Calculated properties

Formula; Symmetry; Case; Theory; Theoretical smallest direct gap [eV]; observed
rutile GeO2; P42/mnm; +1.5% biaxial strain in the (100) plane; DFT-r2SCAN; 1.962; unstrained GeO2 (rutile, P42/mnm): band gap 4.68 eV (10 K, optical absorption)
rock-salt MgO; -; +2% equibiaxial strain in (110), other strain components zero; DFT-PBEsol; 4.204; unstrained MgO (Fm-3m): band gap 7.7 eV (direct, optical)
LiAsCl6; R-3; -; WC; 1.266; -
TiSiO4; I-4m2; -; DFT-HSE06; 3.982; -
antifluorite K2Te; -; -; HSE06@PBE; 2.896; -
B1 LiBr; -; -; GW (G0W0@PBEsol); 7.364; band gap 7.6 eV (NaCl structure)
zinc-blende BeS; F-43m; at 3 GPa; DFT-PBEsol; 5.555; -
zinc-blende BP; F-43m; (001) in-plane biaxial strain of -2.4%; PBE0; 4.942; BP (F-43m): smallest direct gap 4.25 eV (film, photo- and electroreflectance)
cubic Rb2Se; -; (001) in-plane biaxial strain of -1.5%; HSE06@PBE; 3.004; -
rock-salt RbF; Fm-3m; -; SCAN; 6.455; band gap 10.5 eV (rocksalt, 80 K, direct, Γ15(3/2)-Γ1 interband threshold, optical absorption)
GaAl2InN4; I-42m; -; DFT-r2SCAN; 2.407; -
rock-salt CaS; Fm-3m; -1.5% biaxial strain in the (001) plane; DFT-PBE; 3.352; unstrained CaS (NaCl structure, Fm-3m): smallest direct gap 5.34 eV (2 K, at X)